Calculated properties

GGA-PBE gives FeGa2Al4 in Cmcm a lattice constant a of 7.446 Å, a lattice constant b of 6.511 Å and a lattice constant c of 8.876 Å.

EAM (force field) gives monoclinic Co3 Ta1 Zr2 in Cm, No. 8 (remark: doubtful: it relaxed to a cell whose proportions differ from the given one's by over 8%) a volume of 15.6 Å³/atom.

GGA-PBEsol predicts that monoclinic Ag2 H2 O1 S1 in Pm, No. 6 (with the lattice vectors of Na₂H₂OS) has a mean distance to the nearest neighbour of 1.531 Å and a mean distance from the Ag site to its first shell of neighbours of 2.667 Å.

r²SCAN predicts that orthorhombic lanthanum scandium oxide has an electron effective mass of 1.27 m_e.

GGA-PBE gives tetragonal K1 La1 O6 Sn2 in P4/mmm, No. 123 a density of 6.132 g/cm³, a mean distance to the nearest neighbour of 2.209 Å, a lattice constant a of 4.095 Å and a mean distance from the Sn site to its 6 nearest neighbours of 2.069 Å.

PBE+D3(BJ) predicts that hexagonal bismuth monotelluride in P6₃/mmc, No. 194 (optimized from the NiAs prototype) has a density of 8.771 g/cm³, a mean distance to the nearest neighbour of 3.217 Å, a lattice constant a of 4.122 Å, a lattice constant c of 8.662 Å and a shortest distance from Bi to another atom of 3.217 Å. When BiTe (tsumoite, P-3m1) is measured, the density is 8.23 g/cm³.

GGA-PBEsol predicts that rhombohedral Al1 Bi2 Fe1 O6 in R3, No. 146 (remark: not the ground state) has a lattice constant a of 5.474 Å, a lattice constant c of 13.56 Å, a density of 8.451 g/cm³, a mean distance to the nearest neighbour of 1.996 Å, a shortest distance from Bi to its first shell of neighbours of 2.307 Å and a longest distance from Bi to its first shell of neighbours of 2.458 Å.

GGA-PBE gives a sheet of Ca1 O2 Sn1 (isotropic in-plane strain of +1.6%) an energy relative to the unstrained cell of 2.498 meV/atom and a mean in-plane stress, positive in tension of 0.669 N/m.

GGA-PBEsol gives BaSrZrSnO6 in F-43m (-0.8% biaxial strain in the (001) plane) a density of 6.380 g/cm³, a mean distance to the nearest neighbour of 2.213 Å, a shortest distance from O to its first shell of neighbours of 2.035 Å, a longest distance from O to its first shell of neighbours of 2.075 Å and a strain normal to the (001) plane of 0.464 %.

rSCAN predicts that trigonal As2 Ga3 P1 in P3m1, No. 156 has a computed band gap of 1.25 eV.

GGA-PBEsol predicts that orthorhombic O6 Sr2 Ti1 Zr1 in Pmm2, No. 25 (external pressure of 2 GPa) has an electron effective mass of 1.85 m_e.

GGA-PBEsol predicts that Ca6As2Cl3Br3 in P4mm has a formation energy of -1.97 eV/atom.

CHGNet 0.3.0 (machine-learned potential) gives tetragonal Ba1 Mg1 O4 V1 in I4mm, No. 107 an elastic constant C11 of 146.4 GPa, an elastic constant C12 of 28.32 GPa, an elastic constant C13 of 29.18 GPa, an elastic constant C33 of 90.15 GPa and an elastic constant C44 of -5.91 GPa.

GGA-PBE predicts that trigonal Co1 Ni2 Si3 Zr3 in P3m1, No. 156 ((0001) in-plane biaxial strain of -3%, no out-of-plane cell relaxation) has a computed band gap of 0.00 eV.

PET-MAD-S 1.6 (machine-learned potential) gives open-framework elemental silicon (Si24) a volume of 21.8 Å³/atom. In experiments on Si (Fd-3m), the volume is 20.02 Å³/atom (300 K, diffraction).

PET-MAD-S 1.6 (machine-learned potential) gives orthorhombic Nb1 Si2 Ti1 in Immm, No. 71 a lowest optical phonon at the zone centre (negative if imaginary) of -73.35 cm⁻¹.

r2SCAN+D3(BJ) gives Al2SeS in P3m1 (+4.5% biaxial strain in the (0001) plane) a strain normal to the (0001) plane of -2.640 %.

GGA-PBEsol predicts that CuPt-ordered GaAlAs₂ has a volume of 23.0 Å³/atom.

GGA-PBE gives MgCdZnO3 in P3m1 (+1.5% uniaxial strain along [1-100]) a volume of 11.1 Å³/atom.

MACE-MPA-0 (machine-learned potential) gives tetragonal CaTiO3 in I4/mcm (on the lattice of SrTiO3) a highest zone-centre vibration of the computed cell of 752.7 cm⁻¹.

HSE06@PBE predicts that rhombohedral Mg1 O6 Si2 Zn1 in R3, No. 146 has a computed smallest direct gap of 6.763 eV.

LDA predicts that orthorhombic Ba1 O6 Sr1 Zr2 in Amm2, No. 38 (biaxially strained by -0.5% in the (001) plane) has a longest distance from Zr to its first shell of neighbours of 2.096 Å and a strain normal to the (001) plane of 0.422 %.

GFN1-xTB (tight binding) predicts that rhombohedral Mo1 S4 W1 in R3m, No. 160 (remark: doubtful: it relaxed to a cell whose proportions differ from the given one's by over 8%) has a computed smallest direct gap of 1.189 eV. When Mo0.5W0.5S2 (alloy, 2H, P63/mmc) is measured, the smallest direct gap is 1.94 eV (80 K, reflectance spectroscopy).

GGA-PBE gives double perovskite Ba2NiMoO6 in Fm-3m (at 4.5 GPa) a largest spin moment on one atom of 1.608 μB. As measured, Ba2NiMoO6 (Fm-3m) has an ordered moment of 2.04 μB (for Ni, by neutron diffraction, on a powder).